According to PET-OMat-S (machine-learned potential), MgCdZnTeSe<sub>2</sub> (Pm, monoclinic) has a volume of 29 A^3/atom.
At the r2SCAN+D3(BJ) level, Ca<sub>2</sub>SrSn<sub>2</sub>O<sub>7</sub> (I4/mmm, tetragonal) shows a volume of 13 A^3/atom.
At the r2SCAN level, NbVFe (Imma, orthorhombic) shows a volume of 14 A^3/atom.
According to r2SCAN, Sr<sub>2</sub>Sb<sub>2</sub>O<sub>2</sub>S<sub>3</sub> (C2/m, monoclinic) (-1.2% biaxial strain in the (001) plane) has a volume of 22 A^3/atom.
According to HSE06, CaPb<sub>2</sub>SnTe<sub>4</sub> (P2/m, monoclinic) has a volume of 34 A^3/atom.
According to HSE03, Fr2AgGaF6 (Fm-3m) ((111)-plane biaxial strain: +0.75%) has a volume of 18 A^3/atom.
At the LDA level, CaO<sub>2</sub> (Pa-3, cubic) shows a volume of 12 A^3/atom.
According to PBEsol, Ca<sub>3</sub>Te<sub>2</sub>Se (Immm, orthorhombic) has a volume of 29 A^3/atom.
At the PBEsol level, ScPdAg (P6<sub>3</sub>/mmc, hexagonal) shows a volume of 17 A^3/atom.
According to HSE06, GaAl<sub>3</sub>As<sub>2</sub>PSb (Pm, monoclinic) has a volume of 24 A^3/atom.
At the PBEsol level, Si (P2<sub>1</sub>/m, monoclinic) (at 8 GPa) shows a volume of 19 A^3/atom. Experimentally, Si (Fd-3m) at ambient pressure has a volume of 20.02 Å³/atom (diffraction).
At the PET-OMAD-S+D3(BJ) (machine-learned potential) level, rhombohedral KNbO<sub>3</sub> (+1.5% uniaxial strain along [1-100]) shows a volume of 13 A^3/atom. When unstrained KNbO3 (P4mm) is measured, the volume is 12.98 Å³/atom (diffraction).
At the SG4 level, CoSn2 (I4/mcm) (-3% uniaxial strain along [110]) shows a volume of 17 A^3/atom. Experiment gives unstrained CoSn2 (I4/mcm) a volume of 18.42 Å³/atom (diffraction).
At the LDA level, GaBr<sub>2</sub> (C2/m, monoclinic) (remark: doubtful: it relaxed to a cell whose proportions differ from the given one's by over 8%) shows a volume of 30 A^3/atom.
According to LDA, CaF<sub>2</sub> (P4<sub>2</sub>/mnm, tetragonal) has a volume of 15 A^3/atom. When CaF2 (Fm-3m) is measured, the volume is 13.59 Å³/atom (298 K, diffraction).
According to r2SCAN, AlSbF<sub>6</sub> (C2/m, monoclinic) has a volume of 15 A^3/atom.
At the CAM-B3LYP level, CsSnGaF<sub>6</sub> (P1, triclinic) (-3.6% uniaxial strain along [001]) shows a volume of 19 A^3/atom.
At the MS-B86bl level, TaPt<sub>2</sub> (Cmcm, orthorhombic) shows a volume of 16 A^3/atom. Experimentally, it has a volume of 15.90 Å³/atom (diffraction).
According to SevenNet-0 (machine-learned potential), fluorite-type PtGa<sub>2</sub> (+1% uniaxial strain along [001]) has a volume of 18 A^3/atom. In experiments on unstrained PtGa2 (Fm-3m), the volume is 17.21 Å³/atom (diffraction).
At the PET-OMAD-S (machine-learned potential) level, Ge<sub>2</sub>SnS<sub>4</sub> (C2/m, monoclinic) shows a volume of 21 A^3/atom.
At the PET-OMat-S (machine-learned potential) level, MnCoNi<sub>4</sub> (Pmm2, orthorhombic) shows a volume of 11 A^3/atom.
According to HSE06, InGaN<sub>2</sub> (R3m, rhombohedral) has a volume of 13 A^3/atom.
According to r2SCAN+SOC, Ti<sub>2</sub>Ag (I4/mmm, tetragonal) has a volume of 17 A^3/atom.
According to PET-MAD-S 1.6 (machine-learned potential), YPb<sub>2</sub> (Cmcm, orthorhombic) (+0.75% biaxial strain in the (100) plane) has a volume of 29 A^3/atom. Experimentally, unstrained YPb2 (Cmcm) has a volume of 27.77 Å³/atom (diffraction).